Simulation summary

With DFT (PBEsol), we obtain for Pd substituting for Co in Rb2RhCo2S4 (space group Fmmm) (1 in 8) a calculated maximum gap around the Fermi energy of 0.287 eV and a calculated HOMO-LUMO energy gap ΔE$_{HL}$ of 0.287 eV. With HISS, we obtain for CaGa$_2$Al (space group Pnma, orthorhombic) an electronic density of states near the Fermi level (within about 0.4 eV) of 0.212 states/eV per atom. With HSE06 hybrid DFT, we obtain for a Ga$_3$AlP$_3$As(100) slab (space group Pmm2, orthorhombic) (9.7 Å thin film) a calculated lowest direct band-gap energy E$_{dir}$ of 2.033 eV. Calculations on the (100) surface of Sr3SiCl2 (space group Immm) (12.2 Å film) with HISS yield a valence band maximum below the vacuum level of 2.63 eV. Calculations on FeTa$_2$S$_6$ (space group C2/m, monoclinic) with rVV10 yield an electronic density of states near the Fermi level (within about 0.4 eV) of 0.360 states/eV per atom, a DOS spin polarization near E$_F$ of -59.32 % and a maximum atom-resolved spin moment of 2.146 μ_B. With HSE03, we obtain for RhZn2Al6 (space group P-62m) an electronic density of states near the Fermi level (within about 0.2 eV) of 0.270 states/eV per atom. With MS0, we obtain for the (100) surface of CoCu4Al5 (space group C2/m) (15.0 Å film) an electronic density of states near the Fermi level (within about 0.2 eV) of 0.386 states/eV per atom. With r2SCAN meta-GGA, we obtain for an Y$_3$Ge$_2$(100) slab (space group P4/mbm, tetragonal) (11.3 Å thin film) an electronic density of states near the Fermi level (within about 0.2 eV) of 0.910 states/eV per atom. Calculations on Fe$_4$Pt$_5$ (space group I4/mmm, tetragonal) with MS1 (remark: doubtful: it includes the strain energy of another functional's geometry) yield an E$_f$ of -0.24 eV/atom. Calculations on the (010) surface of Ba2CoB2O6 (space group C2/m) (7.9 Å film) with r2SCAN+rVV10 (remark: not the ground state; doubtful: it includes the strain energy of another functional's geometry) yield a surface energy of 1.13 J m⁻². With r2SCAN meta-GGA, we obtain for a slab model of the (010) surface of YPt$_2$In (~9 Å thick, indexed on the ordered crystal's axes, outermost In replaced by Cd) an electronic density of states near the Fermi level (within about 0.2 eV) of 0.511 states/eV per atom. With DFT-LDA, we obtain for a PbSbO$_2$I(100) slab (space group Cmcm, orthorhombic) (8.6 Å thin film) a calculated E$_{gap}$ of 1.29 eV. Experiment gives bulk PbSbO2I (alloy, I4/mmm) a band gap of 2.48 eV (UV/Vis diffuse reflectance). With r2SCAN meta-GGA, we obtain for KClF$_2$ (space group R$\bar{3}$m, rhombohedral) a mean atomic volume of 22.9 Å³ per atom. With DFT (PBEsol), we obtain for a Zr$_2$Mo$_2$C$_3$(11$\bar{2}$0) slab (space group R3m, rhombohedral) (6.3 Å thin film) a calculated E$_{gap}$ of 0.00 eV. Calculations on Y3AlN4 (space group Pm-3m) with AM05 (remark: doubtful: it includes the strain energy of another functional's geometry) yield an energy of mixing ΔE$_{mix}$ (reference states: YN and AlN, both in space group Fm$\bar{3}$m) of 291.0 meV/atom. With r2SCAN+rVV10, we obtain for $\mathrm{Cd_{Cu}}$ (site 2 of 2) in KCu$_2$NbSe$_4$ (space group Pm, monoclinic) (sublattice concentration 1/8) a substitution energy E$_{sub}$ of 1.07 eV. Calculations on $\mathrm{V_{Ga}}$ (q = 0) (next to 4 P) in Ga$_2$Al$_2$NP$_3$ (space group P1, triclinic) (32-atom supercell, elemental reference states) with DFT-LDA (remark: doubtful: it includes the strain energy of another functional's geometry) yield a defect formation energy of 3.94 eV. Calculations on the (010) surface of Al2O3 (space group P21/c) (6.0 Å film) with rSCAN yield a valence band maximum below the vacuum level of 7.93 eV. Calculations on a VFe$_4$AlSi$_2$(11$\bar{2}$0) slab (space group R$\bar{3}$m, rhombohedral) (3.9 Å thin film) with DFT (PBEsol) (remark: doubtful) yield a maximum atom-resolved spin moment of 1.580 μ_B. With HSE12, we obtain for $\mathrm{V_{Mg}}$ (q = 0) (next to 4 Mg and 12 Zn) in Mg$_3$Zn$_8$Ga (space group Cm, monoclinic) (36-atom host supercell) an electronic density of states near the Fermi level (within about 0.4 eV) of 0.237 states/eV per atom. With GAM, we obtain for $\mathrm{V_{F}}$ (q = 0) in K$_2$IrF$_6$ (space group P$\bar{3}$m1, trigonal) (27-atom supercell, elemental reference states) (remark: doubtful: it includes the strain energy of another functional's geometry) a defect formation energy of 3.49 eV. With r2SCAN+rVV10, we obtain for an isolated sheet of CrAlSe$_3$ (space group Cmc2$_1$, orthorhombic) (1-layer) an EA of 5.08 eV. With r2SCAN meta-GGA, we obtain for a Mg$_3$ZrCu$_4$(10$\bar{1}$0) slab (space group R$\bar{3}$m, rhombohedral) (6.4 Å thin film) a surface energy of 1.49 J m⁻². Calculations on $\mathrm{V_{Al}}$ (q = 0) (site 1 of 3) in Ag$_7$Al$_3$ (space group P1, triclinic) (30-atom host supercell) with r2SCAN meta-GGA yield a mean radial shift ⟨Δr⟩ of the defect's first neighbours (negative if inward) of -0.012 Å and a largest atomic shift in the host crystal of 0.085 Å.